Computed values

| Formula | Symmetry | Theory | Remark | Atomic volume [Å3/atom] | experiment |
|---|---|---|---|---|---|
| monoclinic Ta₂V₂GaGe | C2/m | DFT-PBEsol | - | 14.8 | - |
| triclinic Ba₂CaB₂Se₅S | P1 | DFT-HSE06 | - | 27.2 | - |
| triclinic NbTa₄Mo | P1̄ | PET-OMat-S (machine-learned potential) | - | 17.8 | - |
| Po2S3O | Pn-3m | DFT (LDA) | - | 21.7 | - |
| tetragonal Zr₃In₄ | P4/mbm | PET-MAD-S 1.6 (machine-learned potential) | - | 23.6 | - |
| monoclinic Sc₃In₂Se₆ | C2/m | DFT-r2SCAN | - | 25.7 | - |
| hexagonal vanadium(II) sulfide | P6̄m2 | DFT-r2SCAN | - | 13.1 | VS (P63/mmc): volume = 14.21 Å³/atom (diffraction) |
| rhombohedral potassium trifluorostannate(II) | R3̄ | DFT-PBEsol | - | 19.1 | KSnF3 (P-1): volume = 19.00 Å³/atom (293 K, diffraction) |
| rhombohedral ordered InP₀.₇₅As₀.₂₅ | R3m | DFT-HSE06 | - | 26.4 | - |
| tetragonal Sc₃CuAl₂ | P4/mmm | DFT-HSE06 | - | 18.7 | - |
| tetragonal SrAuAs | I4₁md | DFT-PBEsol | - | 24.4 | - |
| rhombohedral SrNi₃ | R3̄m | DFT-PBEsol | - | 15.0 | - |
| tetragonal MgHgZn₂Te₄ | I4̄ | DFT (LDA) | - | 30.2 | - |
| Ba3AsClBr2 | P4/mmm | PET-MAD-S 1.6 (machine-learned potential) | - | 40.3 | - |
| orthorhombic Cu₄Pd₂AuSn | Amm2 | DFT-r2SCAN | - | 14.3 | - |
| tetragonal WPtAu | P4/nmm | DFT-r2SCAN | - | 16.2 | - |
| AgZn2GaO4 | I-42m | SevenNet-0 (machine-learned potential) | - | 13.2 | - |
| monoclinic La₂Ni₂O₅ | C2/c | MACE-MPA-0 (machine-learned potential) | - | 13.3 | - |
| orthorhombic Ag₃Zn₆GaB₂O₁₂ | I222 | MACE-MPA-0 (machine-learned potential) | - | 11.6 | - |
| CaMg2Au3 | P4/mmm | DFT-r2SCAN | - | 19.4 | - |
| tetragonal Zr₅Ti₄Ir₄ | I4/m | DFT-r2SCAN | - | 18.8 | - |
| K2W2O7 | P21/c | MACE-MPA-0 (machine-learned potential) | doubtful | 15.5 | volume = 14.36 Å³/atom (diffraction) |
| tetragonal La₃Fe₂N₃P₂ | I4/mmm | DFT-r2SCAN | - | 15.3 | - |
| monoclinic Cd₅STe₃Se | Cm | DFT-r2SCAN | - | 25.7 | - |